ordered Cd₀.₇₅Zn₀.₂₅Te₀.₅Se₀.₅ (Cmm2) (+0.75% uniaxial deformation along [010]) was studied in revPBE+D3, where its hole conductivity effective mass (directional harmonic mean) equals 0.193 m_0. Te₂As₂S (C2/m) (under biaxial strain of +1.2% in the (100) plane) was studied in PBE+D3(BJ), where its elastic strain energy equals 1.896 meV/atom and its average in-plane stress (tensile positive) equals 1.101 GPa. ordered CdSe₀.₅Te₀.₅ (R3m) (under biaxial strain of -3% in the (0001) plane) was studied in PBEsol, where its volume per atom equals 30.1 A^3/atom. Within MACE-MPA-0+D3(BJ) (machine-learned potential), silver sulphide (Cmcm) (input structure in space group P21/c) is found to have an energy per atom referenced to the Cmcm structure of 0.00 meV/atom. modified-fluorite ruthenium(IV) oxide was studied in MACE-MPA-0 (machine-learned potential), where its longitudinal sound velocity v_l (polycrystalline) equals 7.725 km s⁻¹, its polycrystalline transverse sound velocity equals 3.961 km s⁻¹ and its Debye temperature derived from elastic moduli equals 612.6 K. In the lab, RuO2 (P42/mnm) shows a Debye temperature of 544 K (single crystal, calorimetric, T^3 term of specific heat down to 2 K). dyscrasite (Ag₃Sb) (Pmm2) was studied in rSCAN, where its mean density of states in a window of roughly ±0.2 eV centred on E_F equals 0.286 states/eV per atom and its ⟨v_F⟩ equals 9.477 10⁵ m/s. ordered W₀.₅Mo₀.₅SeTe (P2₁/m) was studied in PBE+D3(BJ), where its min. Se–1NN distance equals 2.502 angstrom and its longest Se–X distance (X = first-shell neighbor) equals 2.550 angstrom. WCuSe₄ (P2/m) was studied in rev-vdW-DF2, where its mass per unit volume equals 7.412 g/cm3, its mean nearest-neighbour distance equals 2.472 angstrom, its lattice constant a equals 5.485 angstrom, its unit-cell parameter b equals 3.440 angstrom, its unit cell dimension c equals 6.690 angstrom and its conventional unit cell angle β equals 91.68 °. ordered K₀.₅Li₀.₅Te (P6₃/mmc) (1.5 GPa) was studied in PBE, where its lattice constant a equals 4.809 angstrom, its unit cell dimension c equals 13.20 angstrom, its mass per unit volume equals 3.785 g/cm3, its mean nearest-neighbour distance equals 2.998 angstrom, its min. Li–1NN distance equals 3.100 angstrom and its longest Li–X distance (X = first-shell neighbor) equals 3.100 angstrom. ZrTi3N4 (R-3m) (+0.8% biaxial strain in the (0001) plane) was studied in MACE-MPA-0 (machine-learned potential), where its elastic strain energy equals 1.807 meV/atom and its average in-plane stress (tensile positive) equals 3.503 GPa. MoCoSr₂O₆ (Fm-3m) was studied in PBE, where its calculated bandgap energy equals 0.00 eV. Within PET-OMat-S (machine-learned potential), Al₃Fe₃Se₄O₄ (R3m) (remark: without LO-TO splitting) is found to have a highest phonon wavenumber at q = 0 (without LO–TO splitting) of 722 cm-1.